Simulation summary

We ran DFT (LDA) on titanium-doped HfO₂ in the polar Pca2_1 phase, Ti on 12.5% of cation sites (unstressed, disorder represented by a single Hf₂₈Ti₄O₆₄ quasirandom cell) (remark: not checked against measurements) and found that its unit-cell parameter a is 5.156 Å, its b is 4.937 Å and its c lattice parameter is 4.968 Å.
When polar orthorhombic (Pca21) Hf₀.₅Zr₀.₅O₂ with Ga on 6.25% of the cation sites and F on 3.12% of the anion sites (unstressed, disorder represented by a single Hf₁₅Zr₁₅Ga₂O₆₂F₂ quasirandom cell) is calculated with DFT (r2SCAN) (remark: not checked against measurements), the unit-cell parameter a is 5.283 Å, the b is 5.040 Å and the c lattice parameter is 5.070 Å.
We ran DFT (r2SCAN) on platinum aluminum phosphide (Pt₅AlP) (space group P4/mmm) and found that its a-axis lattice constant is 3.915 Å and its unit-cell parameter c is 6.830 Å. Experimentally, it has a = 3.896, c = 6.818 Å (tetragonal).
When perovskite (SrTiO₃)_4 containing 1 substitutional Zr at Ti positions (coherently strained (001) film, biaxial ε_∥ = +1%, P1 symmetry, referred to pseudocubic axes with b ≥ a) is calculated with r2SCAN+rVV10 (remark: not checked against measurements; for one orientation of the dopants), the cell parameter a is 3.992 Å, the lattice constant b is 3.992 Å, the unit cell parameter c is 3.940 Å, the formula-unit volume is 62.80 Å^3, the mean angle subtended at a shared anion by adjacent octahedral cations is 165.8 ° and the largest departure of a unit-cell angle from 90° is 0.1 °.
We ran r2SCAN+rVV10 on perovskite SrTiO3 with 7 Hf for Ti in 8 formula units (one quasi-random cell, stress-free, space group P-1, pseudocubic axes a ≤ b ≤ c) (remark: not checked against measurements) and found that its cell parameter a is 4.050 Å, its lattice constant b is 4.055 Å, its unit cell parameter c is 4.057 Å, its formula-unit volume is 66.64 Å^3, its mean angle subtended at a shared anion by adjacent octahedral cations is 159.1 ° and its largest departure of a unit-cell angle from 90° is 0.1 °.
When zinc blende Ga₀.₇₅Sc₀.₂₅N with compensating cation and N vacancies on 4.17% and 4.17% of their respective sites (unstressed, disorder represented by a single Ga₃₄Sc₁₂N₄₆ quasirandom cell) is calculated with r2SCAN+rVV10, the unit-cell parameter a is 4.596 Å.
We ran DFT (LDA) on rock salt Al0.75Sc0.25N with Ca on 12.5% of the cation sites and compensating vacancies on 4.17% of the N sites (stress-free, one quasi-random Al30Sc12Ca6N46 cell) (remark: not checked against measurements) and found that its unit-cell parameter a is 4.242 Å.
When polar orthorhombic (Pca21) ZrO2 with Gd on 6.25% of the cation sites and Nb on 6.25% of the cation sites (stress-free, one quasi-random Zr28Gd2Nb2O64 cell) is calculated with hybrid DFT (HSE06) (remark: not checked against measurements), the unit-cell parameter a is 5.282 Å, the b is 5.073 Å and the c lattice parameter is 5.099 Å.
When Ca and Zr co-doped wurtzite GaN (16.7% and 16.7% of cation sites, respectively) (unstressed, disorder represented by a single Ga₃₂Ca₈Zr₈N₄₈ quasirandom cell) is calculated with DFT (LDA) (remark: not checked against measurements), the unit-cell parameter a is 3.325 Å and the c lattice parameter is 5.240 Å.
When La₁₀Si₈O₃ (space group P6/mmm) is calculated with DFT (r2SCAN), the a-axis lattice constant is 10.984 Å and the unit-cell parameter c is 4.680 Å. Experiment gives La10Si8O3 (P6/mmm) a = 10.975, c = 4.68 Å (298 K, diffraction).
When Mo2C (space group Pbcn) (axes a < c < b) is calculated with DFT (r2SCAN), the a-axis lattice constant is 4.723 Å, the lattice constant b is 6.052 Å and the unit-cell parameter c is 5.210 Å. In experiments on it, a = 4.733, b = 6.029, c = 5.205 Å (orthorhombic beta phase, 300 K, Pbcn setting, powder XRD, on the paper's own axes).
We ran DFT (PBEsol) on rocksalt GaN co-doped with 2.08% Mg on the cation sublattice and 2.08% O on the anion sublattice (unstressed, disorder represented by a single Ga₄₇MgN₄₇O quasirandom cell) (remark: not checked against measurements) and found that its unit-cell parameter a is 4.222 Å.
When iridium zinc boride (Ir₂ZnB₂) (space group I4/mmm) is calculated with DFT (r2SCAN), the a-axis lattice constant is 2.967 Å and the unit-cell parameter c is 12.605 Å. Experiment gives it a = 2.963, c = 12.621 Å (diffraction).
We ran DFT (r2SCAN) on nickel phosphide (NiP) (space group Pbca) (setting with a shortest and b longest) and found that its a-axis lattice constant is 4.853 Å, its lattice constant b is 6.872 Å and its unit-cell parameter c is 5.999 Å. As measured, it has a = 4.881, b = 6.89, c = 6.05 Å (diffraction, on the paper's own axes).
We ran r2SCAN+rVV10 on polar orthorhombic (Pca21) Hf₀.₅Zr₀.₅O₂ with Gd on 6.25% of the cation sites and F on 3.12% of the anion sites (unstressed, disorder represented by a single Hf₁₅Zr₁₅Gd₂O₆₂F₂ quasirandom cell) (remark: not checked against measurements) and found that its unit-cell parameter a is 5.274 Å, its b is 5.063 Å and its c lattice parameter is 5.093 Å.
When palladium zinc phosphide (Pd₅ZnP) (space group P4/mmm) is calculated with RPBE, the a-axis lattice constant is 3.9571 Å and the unit-cell parameter c is 6.9321 Å.